First-principles data

Crystal	Symmetry	System	experimental value	Functional	Remark	Cell volume per atom [Å³/atom]
Pd₂Ni₂GeSi₃	Pm	+1.5% [001] uniaxial strain	-	MACE-MPA-0 (machine-learned potential)	-	14
CuPt-ordered In₂PAs	-	-	-	DFT-PBEsol	-	27
BST50 (BaSrTi₂O₆)	Amm2	-	-	DFT-PBEsol	-	12
epsilon-iron monosilicide	P2₁3	under biaxial strain of +2% in the (111) plane	-	DFT (LDA)	-	11
KGdSeTe	R3m	under biaxial strain of +1.5% in the (0001) plane	-	DFT-PBE	-	34
vanadium dioxide(B)	C2/m	-	volume = 11.42 Å³/atom (diffraction)	MACE-MPA-0 (machine-learned potential)	-	12
zirconium disulfide (ZrS₂)	I4₁/amd	-	-	GFN1-xTB (tight binding)	doubtful: it relaxed to a cell whose proportions differ from the given one's by over 8%	24
TaTiN₂	Imm2	under biaxial strain of +3% in the (010) plane	-	DFT-PBEsol	-	11
fluorite-type cobalt disilicide	Fm3̄m	at 10 GPa	CoSi2 (Fm-3m) at ambient pressure: volume = 12.87 Å³/atom (diffraction)	DFT (LDA)	-	12
Au₂CuSn₃	R3̄c	at 4.5 GPa	-	PET-MAD-S 1.6 (machine-learned potential)	-	21
CaPbO3	I4/mcm	-	-	DFT-PBEsol	-	14
silicon (Si)	C2/m	+2.4% [100] uniaxial strain	unstrained Si (Fd-3m): volume = 20.02 Å³/atom (diffraction)	PET-MAD-S 1.6 (machine-learned potential)	-	21
SiWO₅	I4mm	-	-	DFT-PBEsol	-	15
Ta₂W₂CN₃	Imm2	-	-	DFT-r2SCAN	-	11
GdMn₆Sn₆	P6/mmm	-	-	PBE+U	-	18
NiTa5Sb9	P4/n	-	-	DFT-PBE	-	21
Ba₂TiSnO₆	P4/mmm	under biaxial strain of +2% in the (001) plane	-	BLYP	-	15
TiMoH	Cm	under biaxial strain of -1.6% in the (100) plane	-	DFT-PBE	-	11
η-Cu2In	P63/mmc	at 10 GPa	-	DFT-r2SCAN	-	14
Pb₃GeSn₂	Imm2	-	-	SevenNet-0 (machine-learned potential)	doubtful: it relaxed to a cell whose proportions differ from the given one's by over 8%	39
AgCu₂Ga	F4̄3m	-	-	PET-OMat-S (machine-learned potential)	-	14
AuAg2In2	Aea2	-	-	DFT-PBEsol	-	21
Zr2Mo5CrN8	P2/m	at 3 GPa	-	DFT-PBEsol	-	10
zirconium silicate (ZrSiO₄)	Cmmm	-	ZrSiO4 (I41/amd): volume = 10.95 Å³/atom (diffraction)	rigid-ion Morse (force field)	-	11
HfTiS₄	P3̄m1	+2.4% [0001] uniaxial strain	-	PBE+D3(BJ)	-	20
titanium dichloride (TiCl₂)	P3̄m1	at 1.5 GPa	-	PBE+D3(BJ)	-	18
Ga₂AlP₂N	P3m1	-	-	MACE-MPA-0+D3(BJ) (machine-learned potential)	-	17
PtS2	P-3m1	+2% uniaxial strain along [1-100]	unstrained PtS2 (P-3m1): volume = 18.26 Å³/atom (diffraction)	PBE+D3(BJ)	-	17
aluminum phosphate (AlPO₄)	I4̄	+1.2% [110] uniaxial strain	unstrained AlPO4 (P3121): volume = 12.86 Å³/atom (diffraction)	DFT-PBEsol	-	16
GeSi₃	P4̄m2	under biaxial strain of -3% in the (100) plane	-	Tersoff (force field)	-	20
antimony pentoxide (Sb₂O₅)	P2₁/c	-	Sb2O5 (C2/c): volume = 11.37 Å³/atom (diffraction)	DFT-PBEsol	-	12
TiIrPd₂Si₄	Pm	under biaxial strain of +2% in the (001) plane	-	DFT-PBEsol	-	14